First-principles data

Formula  Space group  System  Theory  Remark  Result  expt.
ZrTi2SnSe8  P2/m  ultrathin sheet, 1 layer  optPBE-vdW  -  cleavage energy Ecl 0.34 J/m^2  -
Y3BiO7  P-1  germanium-for-bismuth substitution (GeBi) (site 2 of 2), 1 in 4  HSE  -  computed widest DOS gap near the Fermi level EF 2.355 eV; computed ε(lowest unoccupied) − ε(highest occupied) 0.547 eV; total spin moment per cell 1 Bohr magnetons; maximum local spin moment 0.281 Bohr magnetons  -
3R β-CuCNS  R3m  antimony-for-carbon substitution (SbC), 1 in 8  LDA  -  computed widest DOS gap near the Fermi level EF 1.215 eV; computed ε(lowest unoccupied) − ε(highest occupied) 0.000 eV  undoped CuCNS (beta, hexagonal (rhombohedral), R3m): band gap 3.6 eV (powder, UV-visible absorption)
AgAu5Zn3Ga6  P-62m  close pair  r²SCAN+SOC  -  density of states within about 0.4 eV of the Fermi energy 0.340 states/eV per atom  -
cotunnite HfO2  Pnma  Cu substituting for Hf, 1 in 16  PBEsol+DMFT  -  largest screened d-shell local moment in the paramagnetic phase 0.036 Bohr magnetons; largest equal-time local magnetic moment of any d shell 0.241 Bohr magnetons  -
(100) TiAgIn surface  C2/m  7.1 Å film  r²SCAN  -  magnetization M 0.50 Bohr magnetons per atom  -
(11-20) CoPt2Ni surface  R-3m  8.0 Å film  HSE  -  magnetization M 1.01 Bohr magnetons per atom  -
(110) TiVMoCo surface  F-43m  10.5 Å film  HISS  -  work function 4.66 eV  -
(11-20) CaAl2Si2-type BaMg2As2 surface  -  13.4 Å film  HSE  -  computed E_gap 1.93 eV  -
LaIrGeN  P4/nmm  -  GGA-PBEsol  -  cell volume per atom 17.1 Å³ per atom  -
rubidium oxide (Rb2O)  R-3m  (11-20) slab, 6.3 Å film  AM05  doubtful: the cells may differ in a second way, such as a distortion that only some of them made, so their differences needn't come from the stated change  surface formation energy 0.25 J/m^2  -
Nb4N5  I4/m  P substituting for N (4-fold site), 20% P  v2-sregTM  -  density of states within about 0.4 eV of the Fermi energy 0.451 states/eV per atom  -